DFT results

Compound & Symmetry & Functional & Remark & Result & experimental value \\
\hline
trigonal MgCdSSe & P3m1 & PET-OMat-S (machine-learned potential) & - & elastic modulus C44 15.05 GPa; Poisson's ratio (Voigt–Reuss–Hill average) 0.343; longitudinal sound velocity vl (polycrystalline) 4.245 km s⁻¹; aggregate shear-wave velocity VS 2.075 km s⁻¹; elastic Debye temperature θD 233.1 K & - \\
tetragonal Al2YScO6 & P4/mmm & MACE-MPA-0 (machine-learned potential) & - & elastic modulus C44 103.1 GPa & - \\
rhombohedral MoZrLiNaO6 & R3 & PET-MAD-S 1.6+D3(BJ) (machine-learned potential) & - & elastic modulus C44 41.49 GPa & - \\
LuGaO3 & P63cm & DFT-r2SCAN & - & elastic modulus C44 115.3 GPa; Poisson's ratio (Voigt–Reuss–Hill average) 0.297; longitudinal sound velocity vl (polycrystalline) 6.043 km s⁻¹; aggregate shear-wave velocity VS 3.250 km s⁻¹; elastic Debye temperature θD 474.4 K & - \\
tetragonal InCuNa2P2 & P-4m2 & DFT-PBE & doubtful & elastic modulus C44 18.54 GPa; Poisson's ratio (Voigt–Reuss–Hill average) 0.324; longitudinal sound velocity vl (polycrystalline) 4.109 km s⁻¹; aggregate shear-wave velocity VS 2.095 km s⁻¹; elastic Debye temperature θD 256.3 K & - \\
trigonal Sn3SSeTe & P3m1 & DFT-PBEsol & doubtful & elastic modulus C44 50.81 GPa; Poisson's ratio (Voigt–Reuss–Hill average) 0.256; longitudinal sound velocity vl (polycrystalline) 3.955 km s⁻¹; aggregate shear-wave velocity VS 2.265 km s⁻¹; elastic Debye temperature θD 250.3 K & - \\
tetragonal Ti5C2N3 & I4/mmm & MACE-MPA-0 (machine-learned potential) & - & elastic modulus C44 169.4 GPa & - \\
Sc3Al2N5 & I4/mmm & DFT-PBE & - & elastic modulus C44 181.7 GPa & - \\
rhombohedral Al2NP & R3m & MACE-MPA-0 (machine-learned potential) & - & elastic modulus C44 54.93 GPa & - \\
trigonal Ga5InP5Sb & P3m1 & MACE-MPA-0 (machine-learned potential) & - & elastic modulus C44 30.55 GPa; Poisson's ratio (Voigt–Reuss–Hill average) 0.286; empirically predicted hardness HV 5.025 GPa; longitudinal sound velocity vl (polycrystalline) 5.033 km s⁻¹; aggregate shear-wave velocity VS 2.754 km s⁻¹; elastic Debye temperature θD 319.9 K & - \\
trigonal PtTiS4 & P3m1 & MACE-MPA-0+D3(BJ) (machine-learned potential) & - & elastic modulus C44 11.07 GPa; Poisson's ratio (Voigt–Reuss–Hill average) 0.285 & - \\
platinum & - & DFT-PBE & - & elastic modulus C44 63.34 GPa & C44 73.4 GPa (single crystal, 300 K, inelastic X-ray scattering) \\
tetragonal Cu3MnNi4 & I4/mmm & MACE-MPA-0 (machine-learned potential) & - & elastic modulus C44 110.4 GPa; Poisson's ratio (Voigt–Reuss–Hill average) 0.297; longitudinal sound velocity vl (polycrystalline) 5.506 km s⁻¹; aggregate shear-wave velocity VS 2.957 km s⁻¹; elastic Debye temperature θD 433.0 K & - \\
NbTaSi2 & P4/mmm & PET-MAD-S 1.6 (machine-learned potential) & - & elastic modulus C44 20.56 GPa; Poisson's ratio (Voigt–Reuss–Hill average) 0.333; longitudinal sound velocity vl (polycrystalline) 5.276 km s⁻¹; aggregate shear-wave velocity VS 2.639 km s⁻¹; elastic Debye temperature θD 344.8 K & - \\
rhombohedral SnHfCd2O6 & R3 & MACE-MPA-0 (machine-learned potential) & - & elastic modulus C44 38.50 GPa; Poisson's ratio (Voigt–Reuss–Hill average) 0.357; longitudinal sound velocity vl (polycrystalline) 4.971 km s⁻¹; aggregate shear-wave velocity VS 2.342 km s⁻¹; elastic Debye temperature θD 329.6 K & - \\
tetragonal Ru5Nb4Ti & P4/mmm & PET-OMat-S (machine-learned potential) & - & elastic modulus C44 61.10 GPa; Poisson's ratio (Voigt–Reuss–Hill average) 0.373; longitudinal sound velocity vl (polycrystalline) 5.587 km s⁻¹; aggregate shear-wave velocity VS 2.513 km s⁻¹; elastic Debye temperature θD 336.4 K & - \\